Computed values

Q: What does r²SCAN give for NbCo4Ge3 (I4/mmm) (remark: doubtful: it relaxed to a cell whose proportions differ from the given one's by over 8%; without LO-TO splitting)?
A: The highest Γ-point phonon frequency is 261 cm^-1.

Task: estimate the PET-OMAD-S (machine-learned potential) result for ordered Ga1.5Al1.5P2N (P3m1) (remark: without LO-TO splitting).
Answer: highest Γ-point phonon frequency 595 cm^-1

Task: estimate the PBEsol result for Hg3Bi3Te5Se (Cm) (remark: without LO-TO splitting).
Answer: highest Γ-point phonon frequency 114 cm^-1

Task: estimate the PET-OMat-S (machine-learned potential) result for Rh3Co5 (I-4m2) (remark: without LO-TO splitting).
Answer: highest Γ-point phonon frequency 223 cm^-1

Q: What does PBEsol give for Mg3S2Te (P63mc) (remark: without LO-TO splitting)?
A: The highest Γ-point phonon frequency is 393 cm^-1.

Q: What does r2SCAN+D3(BJ) give for C7H9NO6S (P-1) (under 0.5 GPa pressure) (remark: without LO-TO splitting)?
A: The highest Γ-point phonon frequency is 3238 cm^-1.

Task: estimate the MACE-MPA-0 (machine-learned potential) result for CaLaCuS3 (Cmcm) (remark: without LO-TO splitting).
Answer: highest Γ-point phonon frequency 281 cm^-1

Q: What does EAM (force field) give for Pt4Ni5 (I4/m) (remark: without LO-TO splitting)?
A: The highest Γ-point phonon frequency is 254 cm^-1.

Task: estimate the PET-MAD-S 1.6+D3(BJ) (machine-learned potential) result for C6H2F4O2 (P21/c) (+3% (010) biaxial strain, out-of-plane dimension fixed) (remark: without LO-TO splitting).
Answer: highest Γ-point phonon frequency 3494 cm^-1

Task: estimate the PET-OMat-S (machine-learned potential) result for Ag5Tl3 (C2/m) (remark: doubtful: it relaxed to a cell whose proportions differ from the given one's by over 8%; without LO-TO splitting).
Answer: highest Γ-point phonon frequency 123 cm^-1

Task: estimate the PBEsol result for Na2MgH4 (I4/mmm) (remark: doubtful; without LO-TO splitting).
Answer: highest Γ-point phonon frequency 1491 cm^-1

Task: estimate the PBEsol result for Cr4Zn2CS (P-3m1) (remark: not the ground state; without LO-TO splitting).
Answer: highest Γ-point phonon frequency 743 cm^-1

Q: What does PET-OMat-S (machine-learned potential) give for Mn3Al2Sn (Cmmm) (remark: without LO-TO splitting)?
A: The highest Γ-point phonon frequency is 333 cm^-1.

Task: estimate the PBEsol result for Pb3GeO (Pm-3m) (remark: without LO-TO splitting).
Answer: highest Γ-point phonon frequency 132 cm^-1

Q: What does r²SCAN give for ordered Sc0.5Ga0.25Al0.25N (I-4) (-1.5% uniaxial deformation along [110]) (remark: without LO-TO splitting)?
A: The highest Γ-point phonon frequency is 663 cm^-1.

Q: What does r²SCAN give for silicon (C2/m) (+3.6% (010) biaxial strain, out-of-plane dimension fixed) (remark: without LO-TO splitting)?
A: The highest Γ-point phonon frequency is 498 cm^-1.
In the lab, unstrained Si (diamond cubic, Fd-3m) shows a highest zone-centre phonon of 520 cm⁻¹ (single crystal, micro-Raman).

Task: estimate the PET-OMat-S (machine-learned potential) result for ScTiMn2 (P4/mmm) (remark: without LO-TO splitting).
Answer: highest Γ-point phonon frequency 237 cm^-1

Task: estimate the EAM (force field) result for Fe5Co2Pd (R3m) (remark: without LO-TO splitting).
Answer: highest Γ-point phonon frequency 278 cm^-1

Q: What does PBEsol give for BaAgCuSb2 (P4/nmm) (remark: without LO-TO splitting)?
A: The highest Γ-point phonon frequency is 179 cm^-1.

Task: estimate the MACE-MPA-0 (machine-learned potential) result for ordered Ba0.5Sr0.5InP (P-3m1) (remark: without LO-TO splitting).
Answer: highest Γ-point phonon frequency 239 cm^-1

Task: estimate the PBEsol result for Cs2YScS4 (P-3m1) (remark: without LO-TO splitting).
Answer: highest Γ-point phonon frequency 329 cm^-1

Q: What does HSE06 give for LiZrIrSn (F-43m) (remark: without LO-TO splitting)?
A: The highest Γ-point phonon frequency is 387 cm^-1.

Task: estimate the MACE-MPA-0 (machine-learned potential) result for NbWCo8 (P4/m) (remark: without LO-TO splitting).
Answer: highest Γ-point phonon frequency 231 cm^-1

Task: estimate the SevenNet-0 (machine-learned potential) result for SrB2PtO6 (R-3) (remark: without LO-TO splitting).
Answer: highest Γ-point phonon frequency 1180 cm^-1